CsKWO2F4 (space group Cm), -1.5% biaxial strain in the (001) plane by r2SCAN meta-GGA => lattice constant a 10.76 Å, unit cell dimension b 5.875 Å, c 5.021 Å, ρ 4.853 g/cm³, mean nearest-neighbour (NN) spacing 2.099 Å, minimum first-shell coordination distance d_min of O 1.794 Å
trigonal HfTiVN3 (space group P3m1, no. 156), (0001) biaxial strain, ε = -0.8% by HSE06 hybrid DFT => mean atomic volume 9.8 Å³/atom
trigonal VTaCN (space group P31m, no. 157) by LAK => density of states within about 0.4 eV of the Fermi energy 0.401 states/eV per atom
tetragonal LuGeTe (space group P4/nmm, no. 129) by DFT (PBEsol) => C33 104.1 GPa, C44 36.96 GPa, Drude ħω_p (rms average over x, y and z) 5.445 eV, bare in-plane plasma frequency ωp,ab 6.163 eV, ωp ∥ c 3.603 eV, ρ × λ (directional average) 13.11 10⁻¹⁶ Ω m²
Gd2Si2O7 (space group C2/m), at 5 GPa by PET-OMat-S (machine-learned potential) => mean atomic volume 13.3 Å³/atom; vs measured: Gd2Si2O7 (P-1) at ambient pressure: volume = 12.29 Å³/atom (diffraction)
L12 Ni3Ge by r2SCAN meta-GGA => mean atomic volume 11.0 Å³/atom
monoclinic Cd2Zn2SeTe3 (space group Cm, no. 8) by r2SCAN meta-GGA => E_f -0.60 eV atom⁻¹
zinc selenide by HLE16 => mean high-frequency relative permittivity 5.123, direction-averaged n(0) 2.264, signed birefringence (nε − nω) 0.000; vs measured: electronic permittivity = 6.2, refractive index = 2.66 (zincblende, wavelength within 546-633 nm)
monoclinic SrSnTe2 (space group Cm, no. 8) by HSEsol => calculated band gap Eg 1.04 eV
Cs2Li4Br5Cl (space group I-42m), +1.2% shear strain between [100] and [001] by DFT (PBEsol) => calculated minimum direct energy gap 4.621 eV
triclinic SAt (space group P-1, no. 2) by HSE06+D3(BJ) => mean atomic volume 35.5 Å³/atom
skippenite (Bi2Se2Te) (space group R-3m, no. 166) by DFT-LDA => calculated band gap Eg 0.60 eV; vs measured: Bi2Se2Te (alloy, R-3m): band gap = 0.25 eV (ARPES at 10-80 K)